Crystal, Symmetry, Case, measured, Method, Result
KAg2InCl6, R-3, -, -, MGGAC, computed minimum direct band gap 3.393 eV
8H-SiC, -, at 2 GPa, "SiC (cubic, F-43m) at ambient pressure: smallest direct gap = 6.0 eV (300 K)", WC, computed minimum direct band gap 2.848 eV
tetragonal FrGe2F5, "I4/mmm, No. 139", -, -, DD-r2SCANH, computed minimum direct band gap 5.202 eV
orthorhombic GeSi11, "Pmm2, No. 25", -, -, PBEsol, computed minimum direct band gap 0.543 eV
tetragonal Rb3CdH5, "I4/mcm, No. 140", "+2.4% biaxial strain in the (001) plane, other dimensions held", -, revM06, computed minimum direct band gap 5.723 eV
monoclinic LaS2, "P21/c, No. 14", on the lattice of LaSe2, -, HSE06, computed minimum direct band gap 2.238 eV
hexagonal Te2Se, "P63mc, No. 186", at 1.5 GPa, -, rVV10, computed minimum direct band gap 0.320 eV
orthorhombic KCuSe, "Cmcm, No. 63", -, -, HSE03, computed minimum direct band gap 2.740 eV
orthorhombic TiSiC2, "Pmn21, No. 31", -, -, PBEsol, computed minimum direct band gap 1.182 eV
FrAgHgS2, I-4m2, -, -, TPSS, computed minimum direct band gap 0.385 eV
rhombohedral Ge2SSe, "R-3m, No. 166", -, "Ge2SSe (alloy, Pnma): smallest direct gap = 1.38 eV (polarised absorption and photoreflectance)", TASK, computed minimum direct band gap 0.235 eV
triclinic Al2SeSBr2, "P-1, No. 2", on the lattice of Al2SeSCl2, -, HSE06+D3, computed minimum direct band gap 4.298 eV
rhombohedral CaB2GeO6, "R-3, No. 148", -, -, HISS, computed minimum direct band gap 8.048 eV
cubic CdThF6, "Fm-3m, No. 225", -, -, HISS, computed minimum direct band gap 9.212 eV; directionally averaged hole effective mass (harmonic mean) 0.913 mₑ; polycrystalline shear modulus in the Voigt-Reuss-Hill approximation 20.66 GPa; modulus of elasticity (Hill average) 56.08 GPa; second-order elastic constant C11 150.4 GPa; second-order elastic constant C12 23.07 GPa
AgZn2I5, P1, at 1.5 GPa, -, HSE06, computed minimum direct band gap 3.355 eV
orthorhombic CaZr2TeO8, "Cmmm, No. 65", -, -, HSE06, computed minimum direct band gap 4.435 eV